compound, space group, system, theory, remark, result, experimental value
NiPtGe, F-43m, -, PBEsol+DMFT, -, largest lasting moment of a d shell in the paramagnet 0.083 μB; largest instantaneous moment of a d shell 0.977 μB; mass enhancement of the quasiparticles 1.250, -
AgCu5, P4/mmm, "+1.5% uniaxial strain along [110], other dimensions held", PET-OMAD-S (machine-learned potential), -, lowest optical phonon at the zone centre (negative if imaginary) 77.22 cm⁻¹, -
Ca4TaNbN6, C2, -, hybrid DFT (HSE06), -, formation energy -1.26 eV per atom, -
Al5P2As2Bi, R3m, "biaxially strained by -1.5% in the (0001) plane, cell otherwise fixed", r2SCAN+SOC, -, density of states within about 0.2 eV of the Fermi level 0.071 states/eV per atom, -
LiAg2In3O6, C2/m, -, DFT (r2SCAN), without LO-TO splitting, highest zone-center phonon frequency 628 cm⁻¹, -
HfSe3, P21/m, +0.75% uniaxial strain along [010], r2SCAN+D3(BJ), -, lowest optical phonon at the zone centre (negative if imaginary) 48.89 cm⁻¹, -
Zr3TiSi4, Cm, -, DFT (r2SCAN), -, volume 17.0 Å³ per atom, -
Ba2SeH2, I4/mmm, -, DFT (PBEsol), -, static dielectric constant 13.2, -
Mg3SeTe2, I-4m2, -, PBEsol+D3, -, volume 29.9 Å³ per atom, -
ScSbO4, Cmmm, -, DFT (PBEsol), -, static dielectric constant 14.5, -
Cu2IrGa, P4/mmm, -, AM05, doubtful: it includes the strain energy of another functional's geometry, formation energy -0.21 eV per atom, -
NbRuRhAl, P4mm, -, DFT (r2SCAN), -, lattice constant a 3.007 Å; lattice constant c 6.434 Å; density 9.246 g/cm³; mean distance to the nearest neighbour 2.613 Å, -
AgAuSn, I4mm, -, AM05, -, formation energy -0.06 eV per atom, -
TeBr3, Cm, -, HSE06+D3, -, volume 36.8 Å³ per atom, -
ZrTiSi2, Amm2, -, DFT (LDA), doubtful: it includes the strain energy of another functional's geometry, energy relative to the Pmn21 structure 23.31 meV/atom, -
SrAg2Te2, P-3m1, -, SCAN, -, formation energy -0.81 eV per atom, -
MoCu2Al, P4/mmm, -, DFT (r2SCAN), -, resistivity from phonons at 300 K (in the basal plane) 20.73 μΩ cm; resistivity from phonons at 300 K (along c) 20.37 μΩ cm; electron-phonon coupling constant λ 0.301; electrons' mean free path at 300 K 7.507 nm, -
Zr8FeNiCo2, P422, -, PBEsol+DMFT, -, largest lasting moment of a d shell in the paramagnet 0.251 μB; largest instantaneous moment of a d shell 1.748 μB; mass enhancement of the quasiparticles 1.141, -
Cd3Pt6CoNi2, C2/m, -, DFT (PBEsol), -, longitudinal speed of sound in a polycrystal 4.380 km/s; transverse speed of sound in a polycrystal 2.170 km/s; elastic Debye temperature 295.3 K, -
SrCaSb4, P-1, +1% (001) biaxial strain, AM05, -, theoretical band gap 0.00 eV, -
CsLiHgSe2, I-4m2, -, DFT (PBEsol), doubtful, static dielectric constant 13.8, -
CrGe2, I4/mmm, -, DFT (PBEsol), -, elastic Debye temperature 547.0 K, -
Mg5ZnO6, R32, -0.5% biaxial strain in the (0001) plane, DFT (r2SCAN), -, mean lattice thermal conductivity at 300 K 27.32 W/(m K); lattice thermal conductivity across the c axis at 300 K 20.73 W/(m K); lattice thermal conductivity along the c axis at 300 K 40.50 W/(m K); mean lattice thermal conductivity at 300 K with a single isotope of each element 28.26 W/(m K), -
CaLa2Ga, P4mm, -, DFT (PBEsol), -, volume 30.2 Å³ per atom, -
Ba2Zn4Al2SiGe, Amm2, -, DFT (PBEsol), -, density of states within about 0.4 eV of the Fermi level 0.334 states/eV per atom; shear modulus (Hill average) 38.92 GPa; Young's modulus (Hill average) 95.90 GPa; highest zone-centre vibration of the computed cell 335.3 cm⁻¹; energy of mixing from BaZn2AlGe and BaZn2AlSi in the I4mm structure -1.191 meV/atom; Poisson's ratio (Hill average) 0.232, -
AuIn3Sb2Te2, P-4m2, -, optB88-vdW, -, volume 36.2 Å³ per atom, -
Ta2P3, P-6m2, -, DFT (r2SCAN), -, volume 16.9 Å³ per atom, -
B2PAs, P-4m2, -, DD-RSH-CAM, -, theoretical smallest direct gap 1.998 eV, -
ZnTl2Se4, I-4, -, DFT (PBEsol), -, lowest optical phonon at the zone centre (negative if imaginary) 48.77 cm⁻¹; mean lattice thermal conductivity at 300 K 2.144 W/(m K); lattice thermal conductivity across the c axis at 300 K 2.147 W/(m K); lattice thermal conductivity along the c axis at 300 K 2.138 W/(m K); mean lattice thermal conductivity at 300 K with a single isotope of each element 2.167 W/(m K), -
GeSi5C5Sn, P3m1, +1.6% biaxial strain in the (0001) plane, GFN1-xTB (tight binding), -, "density of states within about 0.4 eV of the Fermi level 0.067 states/eV per atom; energy relative to the unstrained cell 7.035 meV/atom; mean in-plane stress, positive in tension 5.253 GPa", -
chalcopyrite magnesium silicon arsenide, I-42d, -0.8% (100) biaxial strain, DFT (r2SCAN), -, lattice constant c 10.61 Å; density 3.624 g/cm³; mean distance to the nearest neighbour 2.417 Å; shortest distance from As to its first shell of neighbours 2.352 Å; longest distance from As to its first shell of neighbours 2.610 Å; strain normal to the (100) plane 0.754 %, "unstrained MgSiAs2 (I-42d): a = 5.908, c = 10.6 Å"
W4TiC5, Amm2, -, DFT (PBEsol), without LO-TO splitting, highest zone-center phonon frequency 684 cm⁻¹, -